TaPtSi (Pnma), +1.5% biaxial strain in the (001) plane, other dimensions held by HSE12 -> DOS near E<sub>F</sub> (about ±0.4 eV) 0.356 states/eV per atom, E<sub>strained</sub> − E<sub>unstrained</sub> 10.77 meV atom⁻¹, mean biaxial stress (tension positive) 7.482 GPa
orthorhombic Nb<sub>7</sub>C<sub>2</sub>N<sub>5</sub> (Immm, no. 71), +2% (010) biaxial strain by PET-OMAD-S (machine-learned potential) -> volume per atom 11.0 Å^3/atom
tetragonal MoPbBa<sub>2</sub>O<sub>6</sub> (I4/m, no. 87) by DFT-HSE06 -> calculated band gap 2.37 eV
triclinic C<sub>6</sub>H<sub>4</sub>S<sub>4</sub> (P-1, no. 2), under 0.5 GPa by r2SCAN+D3(BJ) -> a 7.676 Å, lattice parameter b 8.260 Å, cell parameter along the c axis 12.56 Å, mass density 1.780 g cm⁻³, ⟨d<sub>NN</sub>⟩ 1.306 Å, minimum first-shell coordination distance d<sub>min</sub> of C 1.079 Å [experiment: C6H4S4 (P-1): a = 8.31, b = 12.78, c = 7.958 Å (100 K, X-ray diffraction, on the paper's own axes)]